Computed values

C40 VSi2 (P6422) by MACE-MPA-0 (machine-learned potential) → second-order elastic constant C44 131.9 GPa, Poisson's ratio (Voigt–Reuss–Hill average) 0.229, longitudinal wave speed cL in a polycrystal 9.492 km/s, S-wave velocity of the polycrystalline material 5.629 km/s, Debye temperature derived from elastic moduli 797.1 K [experiment: C44 = 135.7 GPa (experimental value quoted from Chu et al. 1996), Poisson's ratio = 0.158 (single crystal, Hill average of measured single-crystal elastic constants), longitudinal speed of sound = 8.757 km/s (ultrasonic), transverse speed of sound = 5.54 km/s (by ultrasonic measurement), Debye temperature = 560 K (calorimetric)]
rock-salt potassium bromide, uniaxially strained by +3% along [111] by PBEsol → lowest optical-branch frequency at the BZ center (negative for an imaginary mode) 108.6 cm-1, average high-frequency dielectric constant 2.605, mean long-wavelength refractive index 1.614, birefringence n∥ − n⊥ relative to the optic axis 0.004 [experiment: unstrained KBr (Fm-3m): refractive index = 1.52 (infrared window material); unstrained KBr (rock-salt, Fm-3m): electronic permittivity = 2.33 (square of optical refractive index)]
AgInSn (P4mm), at 4 GPa by r2SCAN → volume per atom 22 Å3/atom
NiRhVTi5 (Pmm2, #25) by r2SCAN → volume per atom 15 Å3/atom
Ti3HfC4 (Cmmm) by PBEsol → volume per atom 11 Å3/atom
SnHf2S4Se2 (P3m1, #156) by TASK → lowest photon energy hν with α ≥ 10 μm⁻¹ 2.698 eV, spectral reflectance at 589 nm 24.59 %, n at 589 nm 2.968, k (589 nm) 0.011, n at 193 nm 2.465, k (193 nm) 1.741
cotunnite hafnium oxide, uniaxially strained by +2% along [010] by BEEF-vdW → lowest photon energy hν with α ≥ 10 μm⁻¹ 5.019 eV, spectral reflectance at 589 nm 17.39 %, n at 589 nm 2.431, k (589 nm) 0.000, n at 193 nm 3.217, k (193 nm) 1.073 [experiment: unstrained HfO2 (phase not stated): refractive index = 1.95 (infrared)]
Hf2S3Se (Pm, #6) by rev-vdW-DF2 → formation energy per atom -1.6 eV atom⁻¹